tetragonal RuWO$_5$ (space group #107); SevenNet-0 (machine-learned potential); volume 17.7 Å³/atom
rhombohedral Na$_2$TaNbO$_6$ (space group #146); GLLB-SC (remark: doubtful); mean electron effective mass 3.79 m_e
tetragonal LaGeGa (space group #119); DFT (PBE); density 6.569 g/cm³; mean distance to the nearest neighbour 2.739 Å; lattice constant a 4.392 Å; lattice constant c 14.74 Å; mean distance from the Ga site to its 3 nearest neighbours 2.491 Å
monoclinic KAu$_3$S$_2$ (space group #12); PBE0@PBE; calculated smallest direct gap 2.881 eV
tetragonal BaCaHf$_2$O$_6$ (space group #123); SevenNet-l3i5 (machine-learned potential); formation energy -3.32 eV/atom
Sr2BiTaO6 (space group R-3); DFT-LDA; calculated band gap 2.28 eV
Mn6InGaC2 (space group P4/mmm); DFT (PBEsol); calculated band gap 0.00 eV
FePtNi6 (space group Cmcm), +1.5% biaxial strain in the (010) plane, other dimensions held; DFT (PBE); density of states within about 0.4 eV of the Fermi level 1.147 states/eV per atom; spin polarisation near the Fermi level -58.84 %; largest spin moment on one atom 2.892 μB
TeO3 (space group R-3c), -4.5% biaxial strain in the (0001) plane, other dimensions held; HSE06@PBE; calculated smallest direct gap 3.150 eV
CsCl-type NiMn; MACE-MPA-0 (machine-learned potential); volume 12.6 Å³/atom; vs experiment: volume = 13.23 Å³/atom (diffraction)
rhombohedral Li$_2$Pd$_3$SN$_8$ (space group #166); MACE-MPA-0 (machine-learned potential); bulk modulus 96 GPa
ScSbSe3 (space group R3m); DFT (PBEsol); calculated band gap 0.72 eV